molybdenum(IV) bromide (C2/m, no. 12) by LDA => magnetic moment 0.05 Bohr magnetons per atom
Fe<sub>2</sub>CoPd (Cmmm, no. 65), (001) biaxial strain, ε = +1.5% by GGA-PBEsol => magnetic moment 1.88 Bohr magnetons per atom
C15 ScCo<sub>2</sub>, cell parameters taken from UCo<sub>2</sub> by HSE => magnetic moment 0.66 Bohr magnetons per atom
YCr<sub>2</sub>Si<sub>2</sub> (I4/mmm, no. 139), (001) biaxial strain, ε = +1% by TM => magnetic moment 0.00 Bohr magnetons per atom
Co<sub>2</sub>NiGa (P4/mmm, no. 123), cell parameters taken from Pt<sub>2</sub>NiGa by WC => magnetic moment 0.79 Bohr magnetons per atom
Cs<sub>2</sub>LiTiCl<sub>6</sub> (P-3m1, no. 164) by PBEsol0 => magnetic moment 0.10 Bohr magnetons per atom
C<sub>6</sub>H<sub>15</sub>Cl<sub>3</sub>CuN<sub>2</sub>O (Pna2<sub>1</sub>, no. 33), pressurized to 0.5 GPa by r2SCAN+D3(BJ) => magnetic moment 0.04 Bohr magnetons per atom
Zr<sub>2</sub>VS<sub>2</sub>Se<sub>4</sub> (P3m1, no. 156) by mBEEF => magnetic moment 0.11 Bohr magnetons per atom
Co2Pt2Ni3 (C2/m) by LDA => magnetic moment 0.86 Bohr magnetons per atom
ordered MnSi<sub>0.5</sub>Ge<sub>0.5</sub> (P2<sub>1</sub>, no. 4) by GGA-PBEsol => magnetic moment 0.49 Bohr magnetons per atom [lab value: MnSi0.5Ge0.5 (alloy, B20 cubic chiral, P213): saturation moment per atom = 0.5 μB (high-field magnetization)]
CsMnC<sub>3</sub>N<sub>3</sub> (Fm-3m, no. 225), under uniaxial strain of -0.75% in the [111] direction by OFR2 => magnetic moment 0.12 Bohr magnetons per atom
MnGaNO (Pca21) by AM05 (remark: not the ground state) => magnetic moment 1.25 Bohr magnetons per atom
gadolinium dicarbide (C2/c, no. 15) by GGA-PBEsol => magnetic moment 2.29 Bohr magnetons per atom
NaRhF6 (R-3), under biaxial strain of +1% in the (0001) plane by WC => magnetic moment 0.25 Bohr magnetons per atom
MnAuNiAl (Pmmm, no. 47) by rMS-RPBEl (remark: not the ground state) => magnetic moment 1.01 Bohr magnetons per atom
Mn4Hg2S5Se (P3m1) by r²SCAN => magnetic moment 1.67 Bohr magnetons per atom
cesium trichlorovanadate(II) (P6<sub>3</sub>/mmc, no. 194), (0001) biaxial strain, ε = +1.5% by vdW-DF2 (remark: doubtful: the run may have ended in a false, metastable or unconverged electronic or spin state) => magnetic moment 0.45 Bohr magnetons per atom
Ca<sub>2</sub>ScMoO<sub>6</sub> (C2/m, no. 12) by HSE (remark: doubtful) => magnetic moment 0.10 Bohr magnetons per atom
disodium hexafluoroiridate (P-31m, no. 162), pressurized to 7.5 GPa by HSE => magnetic moment 0.11 Bohr magnetons per atom
Fe<sub>4</sub>CoGa<sub>5</sub> (P4/mmm, no. 123), (001) biaxial strain, ε = -2% by BEEF-vdW => magnetic moment 0.23 Bohr magnetons per atom
sodium thiochromite (P-3m1, no. 164), cell parameters taken from NaCrSe<sub>2</sub> by HSE => magnetic moment 0.75 Bohr magnetons per atom
Pd2CoIn (P4/mmm) by r2SCAN+SOC => magnetic moment 0.49 Bohr magnetons per atom
Fe<sub>2</sub>CoNi<sub>3</sub> (P2/m, no. 10) by GGA-PBEsol => magnetic moment 1.47 Bohr magnetons per atom
CoRhAu (P4/nmm, no. 129) by LDA (VWN) => magnetic moment 0.63 Bohr magnetons per atom